hawleyite (cadmium sulfide), -2.25% (111) biaxial strain, out-of-plane dimension fixed; DFT (LDA); m_e*: 0.13 m_e; vs observed: unstrained CdS (phase not stated): electron mass 0.21 m_e (weighted average over directions)
fluorite-type mercuric fluoride, [111] axis strained uniaxially by -2.4%; MACE-MPA-0 (machine-learned potential); energy relative to the unstrained structure: 0.433 meV per atom; uniaxial tensile stress (negative in compression): -0.368 GPa
WTiCSi (Pmm2); PET-OMat-S (machine-learned potential); Voigt–Reuss–Hill shear modulus: 74.38 GPa; modulus of elasticity (Hill average): 197.5 GPa; Hill-averaged Poisson ratio: 0.328; polycrystalline P-wave velocity: 5.856 km s⁻¹; aggregate shear-wave velocity V_S: 2.965 km s⁻¹; θ_D^el: 417.2 K
rock-salt barium sulfide; GW (G₀W₀@PBE); calculated lowest direct band-gap energy E_dir: 3.589 eV; vs observed: smallest direct gap 3.94 eV (NaCl structure, 2 K, at X)
sodium azide (NaN3) (R-3m), [11-20] axis strained uniaxially by +3%; PBEsol+D3(BJ) (remark: doubtful: the cells may differ in a second way, such as a distortion that only some of them made, so their differences needn't come from the stated change); m_e*: 1.06 m_e
beta-Cu2BaS2, -3% (001) biaxial strain; DFT-PBEsol (remark: without LO-TO splitting); highest phonon wavenumber at q = 0 (without LO–TO splitting): 313 cm-1
copper (Cu), under 3 GPa pressure; DFT-PBEsol; bulk modulus B: 180 GPa; vs observed: Cu (Fm-3m) at ambient pressure: bulk modulus 137.8 GPa
wurtzite InN (P63mc), at 15 GPa; PBEsol on HSE06 bands with spin–orbit coupling; isotropically averaged electron mobility μ_e at room temperature: 2216 cm2/V·s; μ_e,ab (300 K): 2499 cm2/V·s; c-axis electron mobility at room temperature: 1648 cm2/V·s; isotropically averaged hole mobility (T = 300 K): 49.53 cm2/V·s; 300 K ab-plane hole mobility μ_h: 58.35 cm2/V·s; c-axis μ_p at room temperature: 31.90 cm2/V·s; vs observed: InN (P63mc) at ambient pressure: electron mobility 3300 cm²/(V s); InN (wurtzite, P63mc): electron mobility 3200 cm²/(V s) (298 K, low doping); InN (wurtzite, P63mc) at ambient pressure: electron mobility 3200 cm²/(V s), hole mobility 30 cm²/(V s) (300 K)
AlGaSb2 (I-42d); r2SCAN+rVV10; calculated lowest direct band-gap energy E_dir: 1.242 eV
NbTiCN (P3m1); SevenNet-0 (machine-learned potential); min. optical phonon freq. at Γ (imag. as negative): 132.3 cm-1
SnAuAg (I4/mmm); DFT-PBEsol; elastic stiffness constant C33: 131.8 GPa; elastic stiffness constant C44: 28.51 GPa; Hill-averaged Poisson ratio: 0.384; polycrystalline P-wave velocity: 3.341 km s⁻¹; aggregate shear-wave velocity V_S: 1.449 km s⁻¹; θ_D^el: 180.4 K
aluminum nitride (AlN), [11-20] axis strained uniaxially by +2%; DFT-PBEsol; calculated lowest direct band-gap energy E_dir: 3.932 eV; vs observed: unstrained AlN (2H, P63mc): band gap 6.2 eV (direct)
magnesium cyanamide (MgCN2) (R-3m); DFT-PBE; reciprocal of the direction-averaged inverse hole effective mass: 1.248 m_e
Zr3RuN4 (I4/mmm); DFT-PBEsol; DOS within ~0.2 eV of E_F: 0.380 states/eV per atom; Voigt–Reuss–Hill shear modulus: 114.0 GPa; modulus of elasticity (Hill average): 300.4 GPa; elastic stiffness constant C11: 529.5 GPa; elastic stiffness constant C12: 128.8 GPa; elastic stiffness constant C13: 134.9 GPa
niobium carbide (NbC) (P-6m2), in the WC lattice; DFT (r2SCAN); calculated band gap: 0.0 eV; vs observed: unstrained NbC (Fm-3m): band gap 0 eV (a metal, no gap)
rhombohedral BaTiO3 (R3m), +3% uniaxial strain along [0001], other dimensions held; DFT (r2SCAN); m_e*: 1.27 m_e; vs observed: unstrained BaTiO3 (P4mm): electron mass 6.5 m_e